Simulation summary

WSSe (No. 187) | LDA | theoretical bandgap energy: 0.8 eV [expt.: WSSe (P3m1): optical gap = 1.84 eV (film, 1 layer, photoluminescence band centre)]
α-MnTe (P63/mmc), +0.8% biaxial strain in the (0001) plane | PBE | lattice parameter along the a axis: 4.133 angstrom | unit-cell edge length c: 6.401 angstrom | crystal density: 6.403 g/cm3 | avg. NN distance rNN: 2.873 angstrom | shortest Te–neighbor distance in the first coordination shell: 2.873 angstrom | d_max from Te to its first coordination shell: 2.873 angstrom [expt.: unstrained MnTe (NiAs type, P63/mmc): a = 4.12, c = 6.7 Å (composition may deviate from nominal); unstrained MnTe (hexagonal, P63/mmc): density = 6 g/cm³ (298 K)]
Ti3Zr4HfSi8 (No. 6), (001) biaxial strain, ε = -1.5% | PET-MAD-S 1.6 (machine-learned potential) | cell volume per atom: 16 Å³/atom
AlFeBi2O6 (No. 146), [1-100] axis strained uniaxially by +2.4% | PBE (remark: not the ground state) | highest spin magnetic moment among all atomic sites: 3.918 μB | strain energy: 0.989 meV atom⁻¹ | uniaxial tensile stress (negative in compression): 0.330 GPa
PdSi (No. 62), lattice parameters set to NiSi values | PBE | avg. NN distance rNN: 2.335 angstrom | average distance from the Pd site to its 10 nearest neighbors: 2.493 angstrom
sinoite (Si2N2O), (100) biaxial strain, ε = +1% | PBEsol | theoretical bandgap energy: 4.8 eV
MgZn2O3 (P63mc) | PBEsol | energy relative to the P3m1 ordering with 33% unlike pairs: 0.290 meV atom⁻¹
rock-salt CaS (Fm-3m), -1.5% biaxial strain in the (001) plane | PBE (remark: without LO-TO splitting) | maximum zone-center phonon frequency (no LO-TO splitting): 240 cm^-1 [expt.: unstrained CaS (Fm-3m): highest zone-centre phonon = 229 cm⁻¹ (single crystal, infrared reflection)]
InAlNAs (R3m), on the lattice of InGaNAs | PBE | average DOS within approximately ±0.2 eV of the Fermi level: 0.101 states/eV per atom
ordered Ta0.5Nb0.5Al3 (No. 12), under an applied pressure of 4 GPa | PW91 | average DOS within approximately ±0.2 eV of the Fermi level: 0.129 states/eV per atom
NbTiSi4 (No. 22) | RPBE | average DOS within approximately ±0.2 eV of the Fermi level: 0.261 states/eV per atom
rutile GeO2 (P42/mnm) | PBEsol | polycrystalline shear wave velocity: 4.681 km s⁻¹ | Debye temperature ΘD from the average sound velocity: 732.3 K [expt.: transverse speed of sound = 4.9 km/s (rutile, 298 K), Debye temperature = 773.3 K (rutile, 293 K, from elastic constants, Hill average of single-crystal elastic constants, ultrasonic pulse)]
SiGe (Imm2), +1.6% uniaxial strain along [100], other dimensions held | PBEsol | avg. NN distance rNN: 2.401 angstrom | shortest Ge–neighbor distance in the first coordination shell: 2.401 angstrom | d_max from Ge to its first coordination shell: 2.455 angstrom
cubic BN, (001) biaxial strain, ε = -2% | GFN1-xTB (tight binding) | wavenumber of the lowest-lying optical phonon at the Brillouin zone centre (negative if imaginary): 1032 cm^-1
ScIn3N4 (Pm-3m), +2.4% uniaxial strain along [111], other dimensions held | PBE (remark: without LO-TO splitting) | maximum zone-center phonon frequency (no LO-TO splitting): 453 cm^-1
WMoSe2Te2 (P-6m2) | PBE (remark: doubtful: it includes the strain energy of another functional's geometry) | ΔHf: -0.3 eV per atom
BaSrHf2O6 (P4/mmm), +4.5% shear strain between [110] and [001] | PBE0@PBE | theoretical bandgap energy: 5.9 eV
ordered Sn1.5Si0.5C (No. 156), under an applied pressure of 3 GPa | r2SCAN | cell volume per atom: 18 Å³/atom
WCl6 (Im-3m), +1% biaxial strain in the (001) plane | LDA | cell volume per atom: 32 Å³/atom [expt.: unstrained WCl6 (R-3): volume = 25.50 Å³/atom (diffraction)]
tiemannite (HgSe), (001) biaxial strain, ε = +2.4% | PBEsol (remark: doubtful: differences from other cells or methods may come from unequal k-meshes, smearings or other settings; without LO-TO splitting) | maximum zone-center phonon frequency (no LO-TO splitting): 125 cm^-1 [expt.: unstrained HgSe (F-43m): highest zone-centre phonon = 133 cm⁻¹ (90 K, Raman scattering)]
PdSe2 (No. 205) | PBE | average DOS within approximately ±0.4 eV of the Fermi level: 0.564 states/eV per atom
cubic NbKO3, (001) biaxial strain, ε = +0.75% | PBE | strain energy: 1.937 meV atom⁻¹ | average in-plane normal stress (+ tensile, − compressive): 3.091 GPa
Cd2K3Cl7 (No. 139) | LDA (remark: doubtful) | mh* (harmonic average over directions): 1.797 m₀
L12 SnPd3 | PBE | wavenumber of the lowest-lying optical phonon at the Brillouin zone centre (negative if imaginary): 101.9 cm^-1
TaTiGeSi3 (No. 5), under an applied pressure of 1.5 GPa | PBEsol | average DOS within approximately ±0.2 eV of the Fermi level: 0.256 states/eV per atom
In4ZnCdO8 (No. 216), [001] axis strained uniaxially by -0.75% | PBE | theoretical bandgap energy: 1.0 eV
Ta2Zn2Co2O9 (No. 165) | r2SCAN | total magnetic moment per atom: 0.0 Bohr magnetons per atom
ZnGeN2 (No. 160) | r2SCAN | cell volume per atom: 12 Å³/atom [expt.: ZnGeN2 (Pna21): volume = 11.40 Å³/atom (diffraction)]
ordered In0.5Ga0.5Se (No. 187), (0001) biaxial strain, ε = -1.6% | PBE+D3(BJ) | average electron effective mass: 0.10 m₀
ZrTaAlC (P63mc) | optB88-vdW | average DOS within approximately ±0.4 eV of the Fermi level: 0.337 states/eV per atom
ordered Sn0.25Si0.75O2 (No. 12), (010) biaxial strain, ε = -1% | rigid-ion Morse (force field) | strain energy: 2.747 meV atom⁻¹ | average in-plane normal stress (+ tensile, − compressive): -4.878 GPa
ordered WSe1.5S0.5, two-dimensional structure, isotropic in-plane strain of -2% | GFN1-xTB (tight binding) | strain energy: 10.19 meV atom⁻¹ | avg. in-plane σ2D (tension > 0): -2.762 N/m